First-principles data

At the r2SCAN level, Nb2 Ta1 W6 [C2/m, No. 12] shows a D_calc of 16.46 g/cm3, a mean NN distance of 2.756 angstrom, a length of lattice vector a of 13.19 angstrom, a unit cell dimension b of 4.534 angstrom, a c of 5.322 angstrom and a lattice angle β of the conventional cell of 111.3 °.
Experimentally, C52H32N6 (P-1) at ambient pressure has a volume of 10.63 Å³/atom (295 K, diffraction). According to rVV10, C₅₂H₃₂N₆ [P-1, No. 2] (1.5 GPa) (remark: doubtful: the cell isn't fully relaxed) has a cell volume per atom of 9 Å³ per atom.
According to PBEsol, rhombohedral TbOF has a cell volume per atom of 13 Å³ per atom.
At the SevenNet-0 (machine-learned potential) level, Co3 Fe1 Mn1 Ni3 [C2/m, No. 12] shows a lowest q = 0 optical phonon frequency ν_opt (minus sign if imaginary) of 106.5 cm^-1.
At the PBEsol level, Au5 Co4 [I4/mmm, No. 139] (magnetic moments reversed on every other (001) plane) shows a length of lattice vector a of 8.130 angstrom, a c of 3.902 angstrom, a D_calc of 15.72 g/cm3 and a mean NN distance of 2.600 angstrom.
According to MN15, Ge4 Po1 S1 Te2 [Fmm2, No. 42] (+2.4% biaxial strain parallel to (001)) has a calculated band-gap energy of 1.9 eV.
According to PBEsol, Co2 Mg1 Sn1 [P4/mmm, No. 123] has a length of lattice vector a of 4.171 angstrom, a c of 3.155 angstrom, a D_calc of 7.892 g/cm3 and a mean NN distance of 2.615 angstrom.
At the vdW-DF3-opt1 level, Ga1 Ni1 Pd1 Ti1 [F-43m, No. 216] shows a bulk modulus B of 178 GPa.
According to SevenNet-0 (machine-learned potential), Fe1 Ti2 V3 [R-3m, No. 166] has a cell volume per atom of 14 Å³ per atom.
At the PBEsol+DMFT level, MgMnRu2 [R-3m] (+3% biaxial strain in the (0001) plane) shows a largest lasting magnetic moment of any d shell in the paramagnetic regime of 2.862 Bohr magnetons and a largest equal-time local magnetic moment of any d shell of 3.213 Bohr magnetons.
At the HSE06 level, Al1 N6 W5 [P3m1, No. 156] shows a cell volume per atom of 11 Å³ per atom.
According to PET-OMat-S (machine-learned potential), Li1 Rh1 Sn1 Ti1 [F-43m, No. 216] has a Voigt–Reuss–Hill shear modulus of 58.88 GPa, a Hill-averaged Young's modulus of 153.3 GPa, an elastic constant C11 of 179.0 GPa, an elastic constant C12 of 104.4 GPa, an elastic constant C44 of 80.00 GPa and a Voigt-Reuss-Hill Poisson ratio ν_VRH of 0.302.
According to LDA, PuSe2 [P4/nmm] (+1.5% biaxial strain in the (001) plane) has an electronic density of states near the Fermi level (within about 0.2 eV) of 2.299 states/eV per atom, a near-E_F spin polarization of 92.89 % and a maximum local spin moment of 4.829 Bohr magnetons.
According to rVV10, C42H24N16Te2 [P-1] (remark: doubtful: the gap is so narrow that the bands may be crossed or inverted) has a calculated band-gap energy of 0.0 eV.
According to DD-PBE0+SOC, C₂H₆ISb [Pbca, No. 61] has a calculated minimum direct energy gap of 4.171 eV.
According to PBEsol, Co2 Cr2 Ga1 Ir2 Si1 [P-4m2, No. 115] has a lowest q = 0 optical phonon frequency ν_opt (minus sign if imaginary) of 90.85 cm^-1.
At the HSE06 level, Co3 Cu1 Ta1 V1 [R3m, No. 160] (remark: without LO-TO splitting) shows a top zone-centre optical mode of 437 cm^-1.
According to PBEsol, Fe3Ir2PdNi6 [Pmm2] (-1.2% biaxial strain in the (001) plane) has a maximum first-shell bond length around nickel of 2.631 angstrom and a strain component in the direction normal to (001) of 1.347 %.
According to r2SCAN+rVV10, PtS2F2 [C2/m] (at 3 GPa) has a maximum first-shell bond length around platinum of 2.019 angstrom and a (V − V_0)/V_0 of -8.967 %.
According to PBEsol, NbMoW2Ru4Co8 [I4mm] has a cell volume per atom of 12 Å³ per atom.
According to r2SCAN, As4 Ba2 Mg1 Zn1 [I-4m2, No. 119] has a length of lattice vector a of 4.168 angstrom, a c of 23.80 angstrom, a D_calc of 5.333 g/cm3 and a mean NN distance of 2.878 angstrom.
According to vdW-DF2, MoSi3C4 [Fmm2] (Amm2 order) (remark: doubtful: it includes the strain energy of another functional's geometry) has an enthalpy of formation of 0.2 eV/atom.
Experimentally, Pd1 Te1 (P63/mmc) has a formation enthalpy of -39 kJ/mol, or -0.2 eV/atom (298 K). At the LDA level, Pd1 Te1 [F-43m, No. 216] shows an enthalpy of formation of -0.1 eV/atom.
At the rev-vdW-DF2 level, MoOBr2 [C2/m] shows a cell volume per atom of 22 Å³ per atom.